Formula & Space group & Case & experiment & Method & Remark & Result \\
\hline
ScNbGa$_{2}$ & P4/mmm, No. 123 & (110) surface plane, 10.2 Å film & - & rSCAN & - & work function 3.8 eV \\
B1 aluminum nitride & - & - & - & MACE-MPA-0+D3(BJ) (machine-learned potential) & - & highest zone-centre vibration of the computed cell 741.5 cm⁻¹ \\
orthorhombic tin selenide & Pnma, No. 62 & sheet, 2 layers & bulk SnSe (orthorhombic layered Pmcn, Pnma): smallest direct gap 1.05 eV (300 K, polarised white-light reflection/transmission) & HSE06@PBE & - & computed smallest direct gap 1.659 eV \\
zinc-blende GaAs & F-43m & (110) surface, 14.2 Å film & bulk GaAs (sphalerite, F-43m): band gap 1.43 eV (at Γ) & LDA & - & computed smallest direct gap 0.611 eV \\
AlGa5Se6 & - & sheet & - & PBE+D3 & - & computed band gap 1.9 eV \\
3R-MoSSe & - & - & - & r2SCAN+rVV10 & doubtful: it includes the strain energy of another functional's geometry & formation energy -0.9 eV/atom \\
GaAl$_{2}$P$_{3}$ & P3m1, No. 156 & (11$\bar{2}$0) surface plane, 9.6 Å film & - & HSE06@PBE & - & computed band gap 1.7 eV \\
WSiC$_{2}$ & R3m, No. 160 & - & - & GGA-PBEsol & - & density of states within about 0.2 eV of the Fermi level 0.395 states/eV per atom; mean Fermi velocity 3.427 10⁵ m/s \\
BaNCSCl & P2$_{1}$/m, No. 11 & (010) surface plane, 6.9 Å film & - & GGA-PBEsol & - & electron affinity 1.6 eV \\
Rb$_{2}$Mg$_{8}$YLuSb$_{8}$ & C2/m, No. 12 & - & - & GGA-PBE & doubtful: the gap is so narrow that the bands may be inverted & electron effective mass 0.27 m_e \\
SiC & R3m & P substituting for Si, under -1% of biaxial strain in the (111) plane, 1 in 16 & - & PBE+D3(BJ) & doubtful: it includes the strain energy of another functional's geometry & substitution energy 1.8 eV \\
Al5P2As3 & R3m & (11-20) surface, 6.0 Å film & - & PBE+D4 & - & computed band gap 0.3 eV \\
Fe$_{2}$Co$_{3}$ & I4/mmm, No. 139 & - & - & GGA-PBE & - & magnetic moment 2.1 μB/atom \\
IrCuAl2 & Cmme & (110) surface, 8.7 Å film & - & GGA-PBE & - & density of states within about 0.2 eV of the Fermi level 0.388 states/eV per atom \\
ordered W$_{0.5}$Mo$_{1.5}$N & Imm2, No. 44 & (100) surface plane, 4.2 Å film & - & GGA-PBEsol & doubtful & density of states within about 0.2 eV of the Fermi level 0.923 states/eV per atom \\
CdHg$_{2}$Te$_{3}$ & Imm2, No. 44 & (010) surface plane, 13.8 Å film & - & r²SCAN & - & ionization potential 5.2 eV \\
Al$_{2}$NP & P3m1, No. 156 & under -0.5% of biaxial strain in the (0001) plane (on the ordered crystal's own axes) & - & PBE+D3 & - & computed gap between filled and empty levels 0.000 eV \\
HfMoN$_{2}$ & P$\bar{6}$m2, No. 187 & - & - & r²SCAN & - & volume 11 Å³/atom \\
CdZn$_{5}$O$_{6}$ & R3, No. 146 & neutral O-site vacancy (site 2 of 4), 24-atom cell & - & HSE06@PBE & - & computed widest gap near the Fermi level 1.756 eV; computed gap between filled and empty levels 1.756 eV \\
Fe2Ni3 & - & (100) film, about 7 Å thick ({211} on the underlying cubic axes), with Pd for the outermost Fe & - & GGA-PBE & - & magnetic moment 1.0 μB/atom \\
wurtzite zinc selenide & P6$_{3}$mc, No. 186 & (10$\bar{1}$0) surface plane, 14.0 Å film & ZnSe (phase not stated): ionisation energy 6.82 eV (photothreshold) & PBE+D3(BJ) & - & ionization potential 5.7 eV \\
SiO2 & P6322 & B substituting for Si, 1 in 12 & - & GGA-PBEsol & - & net spin moment of the cell 1.002 μB \\
NiCu$_{5}$ & C2/m, No. 12 & (100) surface plane, 6.1 Å film & - & GGA-PBEsol & - & work function 5.0 eV \\
TaN (tantalum nitride) & - & (11-20) film, about 7 Å thick, with Mo for the outermost Ta & - & HSEsol & - & largest spin moment on one atom 0.341 μB \\